Compound & Symmetry & Functional & Bulk modulus [GPa] & measured \\
\hline
MnCaO$_3$ & Cmcm & r2SCAN+U & 173 & MnCaO3 (orthorhombic perovskite, Pnma): bulk modulus 173.4 GPa (powder, synchrotron XRD in diamond anvil cell) \\
CoBe$_2$CuO$_4$ & R3m & r2SCAN+U & 212 & - \\
NiNa$_6$O$_4$ & Cc & r2SCAN+U & 61 & - \\
CaLiPO$_4$ & P6$_3$ & DFT (r2SCAN) & 78 & - \\
IrNiTa & Pnma & DFT (r2SCAN) & 267 & - \\
FeCa$_3$Sb & Pm$\bar{3}$m & DFT (r2SCAN) & 31 & - \\
SrNi7Co6O18 & P-1 & r2SCAN+U & 167 & - \\
Cu$_3$Ge$_2$ & Pnma & DFT (r2SCAN) & 117 & - \\
Sc3Rh4Sb3 & Imm2 & DFT (r2SCAN) & 138 & - \\
Hf$_3$ScNi$_3$TlTe$_8$ & Pm & DFT (r2SCAN) & 23 & - \\
RhLi$_2$H$_3$ & Cmmm & DFT (r2SCAN) & 90 & - \\
Ru$_2$GdSb & Fm$\bar{3}$m & DFT (r2SCAN) & 167 & - \\
Al3Ti4Ta2NbO20 & C2/m & DFT (r2SCAN) & 195 & - \\
Al$_3$Sc$_2$La$_3$O$_{12}$ & Ia$\bar{3}$d & DFT (r2SCAN) & 158 & - \\
HfAlTe$_3$ & R$\bar{3}$ & DFT (r2SCAN) & 21 & - \\
HfSnSe4 & P4122 & DFT (r2SCAN) & 38 & - \\